Formula & Space group & Case & expt. & Method & Remark & Result \\
\hline
HfZr$_{3}$C$_{2}$N$_{2}$ & Cm & under biaxial strain of +0.75% in the (100) plane & - & PBE & - & cell volume per atom 12.6 Å³ per atom \\
Cd$_{5}$SSe$_{4}$ & R3m & +3% biaxial strain in (001), no Poisson relaxation & - & PBEsol & - & m$_{e}$* 0.05 m_0 \\
InGaAlSb$_{3}$ & Imm2 & - & - & PBEsol & - & calculated minimum direct band gap 0.187 eV \\
W2TeReO12 & Pmmm & - & - & PET-OMAD-S (machine-learned potential) & - & cell volume per atom 14.1 Å³ per atom \\
Ba2ZrTiO6 & P4/mmm & - & - & PBE & - & a 5.821 Å; unit-cell parameter c 4.150 Å; D$_{calc}$ 6.020 g/cm3; mean nearest-neighbour distance 2.204 Å; min. Ba–1NN distance 2.910 Å; maximum first-shell Ba–neighbour separation r$_{max}$ 2.923 Å \\
NaCl-type VH & - & - & - & MACE-MPA-0 (machine-learned potential) & - & ΔE$_{f}$ -0.24 eV atom⁻¹ \\
ScAlN2 & P-3m1 & +1.8% shear strain between [1-100] and [0001] & - & PBEsol & - & mean nearest-neighbour distance 2.115 Å; min. Sc–1NN distance 2.176 Å; maximum first-shell Sc–neighbour separation r$_{max}$ 2.203 Å \\
C$_{5}$Si & P3m1 & +1.5% biaxial strain in (0001), no Poisson relaxation & - & GW (G0W0 from PBE) & - & calculated band gap 2.40 eV \\
TiSi & Cmmm & - & - & PET-OMAD-S (machine-learned potential) & - & lowest Γ-point phonon frequency excluding acoustic modes (imaginary reported as negative) 185.4 cm-1 \\
wurtzite MgTe & - & under biaxial strain of -1% in the (11$\bar{2}$0) plane & unstrained MgTe (β, wurtzite, P63mc): static permittivity = 6.1 & PBEsol & - & ε$_{s}$ 7.9 \\
IrPt & Cmmm & - & - & r2SCAN & - & a 2.671 Å; unit-cell edge length b 4.763 Å; unit-cell parameter c 4.753 Å; D$_{calc}$ 21.27 g/cm3; mean nearest-neighbour distance 2.671 Å; closest interatomic contact involving platinum 2.671 Å \\
LaVF$_{6}$ & Cmme & - & - & PBE+U & - & magnetic moment per atom 0.25 μB per atom \\
Ti$_{7}$Nb$_{2}$ & P$\bar{6}$m2 & +1.6% uniaxial deformation along [0001] & - & PBE & - & a 4.618 Å; unit-cell parameter c 8.535 Å; D$_{calc}$ 5.486 g/cm3; mean nearest-neighbour distance 2.720 Å; min. Ti–1NN distance 2.666 Å; maximum first-shell Ti–neighbour separation r$_{max}$ 3.032 Å \\
SnIn$_{2}$Te$_{4}$ & - & sheet & - & HSE06 & doubtful: this k-mesh is coarse for a metal & E$_{vac}$ − E$_{F}$ 5.36 eV \\
rutile HfO2 & P42/mnm & - & HfO2 (PbCl2 type, Pnma): bulk modulus = 340 GPa & LDA & - & K$_{0}$ 240 GPa \\
MgCdW$_{2}$O$_{8}$ & P2 & - & - & CHGNet 0.3.0 (machine-learned potential) & - & Hill-averaged shear modulus G$_{H}$ 31.88 GPa; VRH Young's modulus 86.90 GPa; Poisson's ratio (Hill) 0.363; longitudinal acoustic velocity (polycrystalline average) 4.583 km/s; shear sound speed (polycrystalline) 2.127 km/s; Θ$_{D}$ (elastic) 308.0 K \\
ZrSi2C3 & I-4m2 & - & - & r2SCAN & doubtful & reciprocal of the direction-averaged inverse hole effective mass 0.625 m_0 \\
HfGeO$_{4}$ & Pnc2 & - & - & PBE & - & ΔE$_{f}$ -2.53 eV atom⁻¹ \\
ferruccite (NaBF$_{4}$) & - & - & volume = 12.11 Å³/atom (diffraction) & r2SCAN & - & cell volume per atom 11.6 Å³ per atom \\
CoAl$_{2}$ & P$\bar{3}$m1 & spin polarization neglected & - & LDA & - & a 2.739 Å; unit-cell parameter c 6.004 Å; D$_{calc}$ 4.807 g/cm3; mean nearest-neighbour distance 2.400 Å \\
ZnGa2Se4 & Ama2 & - & - & PBEsol & - & cell volume per atom 23.7 Å³ per atom \\
LiAg$_{2}$Ga & Fm$\bar{3}$m & - & - & PBE & without LO-TO splitting & highest phonon wavenumber at q = 0 (without LO–TO splitting) 319 cm-1 \\
Nb$_{2}$MoVO$_{8}$ & Pm & -2% uniaxial deformation along [100] & - & MACE-MPA-0 (machine-learned potential) & doubtful: it relaxed to a cell whose proportions differ from the given one's by over 8% & elastic strain energy 1.330 meV per atom; uniaxial stress (+ tensile, − compressive) -1.727 GPa \\
CoNiGeSi & P2$_{1}$/m & under biaxial strain of -4.5% in the (001) plane & - & SevenNet-0 (machine-learned potential) & - & cell volume per atom 12.5 Å³ per atom \\